Calculations on SnGeTe2 [P4/mmm] with PET-MAD-S 1.6 (machine-learned potential) yield a V/N of 29.7 Å³/atom.
Calculations on B1 lanthanum monotelluride with r2SCAN yield a V/N of 34.1 Å³/atom. As measured, it has a volume of 33.22 Å³/atom (diffraction).
Calculations on an As dopant on a N site (As_{N}) (site 4 of 6) in ordered Ga0.5Al0.5N [Cm, no. 8] (site fraction 1/18) with rev-vdW-DF2 yield a calculated widest gap in the density of states around EF of 1.726 eV and a calculated energy gap between occupied and unoccupied states of 1.726 eV.
Calculations on a C dopant on a N site (C_{N}) (site 4 of 5) in ordered Hf0.4Zr0.2Ti0.4N [Imm2, no. 44] (10% C substitution) with PBE yield a D(E) averaged from about 0.4 eV below to about 0.4 eV above EF of 0.367 states/eV per atom.
With PBE, we obtain for ordered PdSbTe0.5Se0.5 [P2_1, no. 4] (remark: doubtful: it includes the strain energy of another functional's geometry) a PdSbSe–PdSbTe mixing energy (P213 endmembers as reference) of 11.91 meV atom⁻¹.
With revPBE, we obtain for a (0001)-oriented α-gallium(III) oxide surface (4.5 Å thick layer) (remark: doubtful: it includes the strain energy of another functional's geometry) a surface formation energy of 1.18 J m⁻².
With PBE, we obtain for ordered Na0.5Li0.5Ta0.5Nb0.5O3 [C2, no. 5] (remark: doubtful: the cell and its end members may not have kept one structure) a Li2TaNbO6–Na2TaNbO6 mixing energy (C2 endmembers as reference) of -3.284 meV atom⁻¹.
Calculations on a (110)-oriented AlZnIr4B4 surface [C2/m, no. 12] (5.7 Å thick layer) with PET-OMat-S (machine-learned potential) yield a surface formation energy of 1.79 J m⁻².
Calculations on Ga4InAlN6 [Cm, no. 8] with PBE yield an electron effective mass of 0.16 mₑ.
With PBEsol, we obtain for ordered Ba0.5Sr0.5TiO3 [Fm-3m, no. 225] a maximum phonon frequency at Γ (simulation cell) of 780.6 cm^-1.
With LDA, we obtain for a (100)-oriented Al4Eu surface [I4/mmm, no. 139] (4.3 Å thick layer) a highest spin magnetic moment among all atomic sites of 6.814 μ_B.
With PBE+D3(BJ), we obtain for a 2D slab of ordered Sb2Se0.5S2.5 [Cm, no. 8] (3-layer) a cleavage energy Ecl of 0.36 J m⁻².